Simulation summary

Calculations on PtPd2 (Immm) with EAM (force field) yield a V/N of 14.6 A^3/atom.
With CHGNet 0.3.0+D3(BJ) (machine-learned potential), we obtain for aluminum nitride (+1.6% biaxial strain parallel to (10-10)) a V/N of 10.6 A^3/atom. Experimentally, unstrained AlN (P63mc) has a volume of 10.43 Å³/atom (diffraction).
With PBEsol, we obtain for Pb<sub>2</sub>GaNbO<sub>6</sub> (Amm2, no. 38) a V/N of 12.7 A^3/atom.
Calculations on ordered NiGe<sub>0.4</sub>Si<sub>0.6</sub> (P4/mmm, no. 123) with PBEsol yield a V/N of 11.7 A^3/atom.
With PBEsol, we obtain for ordered Al<sub>1.5</sub>Ga<sub>0.5</sub>O<sub>3</sub> (R3, no. 146) a V/N of 8.8 A^3/atom.
Calculations on Sr<sub>2</sub>Y<sub>2</sub>CP<sub>2</sub> (P-6m2, no. 187) with PET-MAD-S 1.6 (machine-learned potential) yield a V/N of 27.2 A^3/atom.
Calculations on Ni6GeSi (P4/mmm) (-2% uniaxial strain along [001]) with PBE yield a V/N of 11.1 A^3/atom.
Calculations on Si4GeCSn2 (Pm) with PBE yield a V/N of 21.6 A^3/atom.
Calculations on ZrGeSi<sub>2</sub>O<sub>8</sub> (I-4, no. 82) with MACE-MPA-0 (machine-learned potential) yield a V/N of 9.9 A^3/atom.
With PBE, we obtain for ordered W<sub>0.5</sub>Mo<sub>0.5</sub>O<sub>3</sub> (Cmm2, no. 35) (uniaxially strained by +1% along [100]) a V/N of 14.5 A^3/atom.
With SevenNet-0 (machine-learned potential), we obtain for LiNbO<sub>2</sub>S (Cc, no. 9) (+0.75% biaxial strain parallel to (001)) a V/N of 14.1 A^3/atom.
With MS2, we obtain for rock-salt HfN (Fm-3m) (at 8 GPa) a V/N of 11.1 A^3/atom. In experiments on HfN (Fm-3m) at ambient pressure, the volume is 11.53 Å³/atom (diffraction).
With GFN1-xTB (tight binding), we obtain for Ga<sub>5</sub>NP<sub>2</sub>As<sub>2</sub> (R3m, no. 160) a V/N of 21.2 A^3/atom.
With MACE-MPA-0 (machine-learned potential), we obtain for MnFePtNi (P4mm) (-1.6% biaxial strain in the (110) plane) a V/N of 13.1 A^3/atom.
With PBEsol, we obtain for YLuSi<sub>2</sub>O<sub>7</sub> (C2, no. 5) (uniaxially strained by +1% along [001]) a V/N of 12.7 A^3/atom.
Calculations on GeBi3SbTe7 (P3m1) with r2SCAN+rVV10 yield a V/N of 33.0 A^3/atom.